First-principles data

We ran SevenNet-l3i5 (machine-learned potential) on Ni5In3 in Cmmm (-0.8% biaxial strain in the (010) plane) and found that its cell volume per atom is 14.4 Å^3/atom.

We ran r²SCAN on TiHfMgO5 in Cmc2_1 (+0.8% (001) biaxial strain) (remark: doubtful) and found that its CBM effective mass is 2.82 m0.

When Y4BSeS2 in P2/m is calculated with r²SCAN, the volumetric mass density is 4.872 g/cm^3 and the ⟨dNN⟩ is 2.703 Å.

In the lab, unstrained BiO2 (C2/c) shows an optical gap of 2.0 eV (at an unstated temperature). We ran evGW0@r2SCAN on BiO2 in C2/c (+3% biaxial (001) strain at constant perpendicular cell length) and found that its calculated electronic band gap is 2.17 eV.

We ran HSE on TiBaH4 in R-3m (remark: without LO-TO splitting) and found that its highest Γ-point phonon frequency is 1580 cm^-1.

When Bi2MgK2Rb2 in R-3m (in the Rb2K2CdBi2 lattice) is calculated with HSE, the calculated electronic band gap is 0.71 eV.

We ran SevenNet-l3i5 (machine-learned potential) on InAu2LaO4 in C2/m and found that its cell volume per atom is 17.7 Å^3/atom.

We ran r²SCAN on RuLi4O4 in I4/m and found that its enthalpy of formation is -1.73 eV/atom.